Simulation summary

formula & symmetry & system & expt. & functional & remark & result \\
\hline
C3N4Ti8 & C2/m, No. 12 & - & - & r²SCAN with the coupling to phonons & - & electronic heat capacity coefficient γ_el (r2SCAN functional) 11.76 mJ/(mol K²) \\
defect chalcopyrite Ga2Te4Zn & - & - & - & r2SCAN & - & high-frequency dielectric constant ε_∞ (r2SCAN) 9.09 \\
BiEr3MgSe3 & Pm-3m, No. 221 & - & - & r²SCAN+rVV10 & - & rigidity modulus 37 GPa; elastic modulus 94 GPa \\
La2SnS5 & Pbam & - & - & an independent-particle absorption spectrum (r²SCAN+rVV10, shifted to HSE06's gap) & - & calculated blueshift of the optical absorption onset from the electronic band gap 0.18 eV; double refraction for 589 nm light 0.106; refractive index at a wavelength of 589 nm 3.04 \\
CsZn2As2 & I4/mmm & - & - & r2SCAN & - & heat of formation -0.44 eV/atom \\
BaS4Sn3 & R3, No. 146 & (21-31) surface plane & - & r²SCAN+rVV10 & - & specific surface energy 0.43 J/m^2 \\
Ge2I2Te & R-3m, No. 166 & - & - & HSE06+D3 & - & cell volume per atom 30.4 Å^3/atom \\
BCuSe2Ti2 & P3m1, No. 156 & - & - & r2SCAN & - & net magnetization 0.00 μB/atom \\
Al3As4InSeZn & R3m, No. 160 & - & - & HSE06 & - & calculated min. direct gap 1.85 eV; calculated energy gap including spin-orbit interaction 1.72 eV; ρ_calc 4.40 g/cm3; energy above the convex hull of competing phases 33 meV per atom \\
Cl3Ge & R-3c, No. 167 & - & - & r2SCAN & - & net magnetization 0.00 μB/atom \\
Ni3O4 & Fd-3m, No. 227 & - & - & r2SCAN & - & highest magnetic moment on any atom 1.70 μ_B; net magnetization 0.00 T; magnitude of the spin polarisation P at the Fermi energy 100 %; energy advantage of parallel spin alignment over the best alternative arrangement -278.9 meV per magnetic atom \\
In2Pd5Zn2 & P4/mmm, No. 123 & - & - & r2SCAN & - & rigidity modulus 43 GPa; elastic modulus 117 GPa \\
Te5S & C2 & - & - & HSE06 & - & net magnetization 0.00 μB/atom \\
zinc-blende FLi & - & - & FLi (Fm-3m): volume 8.17 Å³/atom (diffraction) & r²SCAN+rVV10 & - & cell volume per atom 9.8 Å^3/atom \\
BiGa2Ge4SbTe12 & P1, No. 1 & - & - & r²SCAN+rVV10 & - & rigidity modulus 15 GPa; elastic modulus 38 GPa \\
Y3CN & Fddd & - & - & r2SCAN & - & ρ_calc 5.04 g/cm3; atomisation energy per atom 5.94 eV/atom; DOS at E_F 0.281 per eV per atom \\
CuGaGeSiAs2P2 & P1 & (102) surface & - & r2SCAN & may be polar & specific surface energy 0.86 J/m^2 \\
Dy6BiO12 & R-3 & - & - & HSE06 & 4f levels left out & calculated electronic band gap 1.44 eV \\
BaRu2Sb2 & I4/mmm, No. 139 & - & - & r2SCAN & - & heat of formation -0.53 eV/atom \\
Br4H4IIn4N & Cm, No. 8 & - & - & r²SCAN+rVV10 & - & ρ_calc 4.56 g/cm3; energy above the convex hull of competing phases 35 meV per atom; atomisation energy per atom 2.91 eV/atom \\
c-BP & - & - & band gap 2.2 eV (powder, optical spectroscopy) & an optimally tuned hybrid & - & calculated electronic band gap 2.06 eV \\
CuAu3O6 & P1 & temperature: 300 & - & r2SCAN & - & lattice thermal conductivity along the c axis at room temperature (BTE, r2SCAN) 33.46 W m-1 K-1 \\
Cr4Cu2MgS8 & R-3m, No. 166 & - & - & r2SCAN & the magnetic order is undecided & net magnetization 0.80 μB/atom \\
MgNiO2 & R-3m, No. 166 & temperature: 300, mass of: Mg, mass: 58.7 & - & Boltzmann equation in r²SCAN+U, with Mg's mass set to 58.7 & - & mean phonon Γ/ω at room temperature (r2SCAN+U BTE, atomic mass of one species altered) 1.68 %; coherence fraction κ_C/κ_L at room temperature (r2SCAN+U, BTE, one element's mass changed) 0.99 %; τ_4ph⁻¹/τ_tot⁻¹ of heat-carrying modes (300 K, BTE, r²SCAN+U, modified mass for one element) 5.6 %; phonon mean free path at 50% cumulative lattice thermal conductivity at room temperature (BTE, r2SCAN+U, one element's mass changed) 75.2 nm \\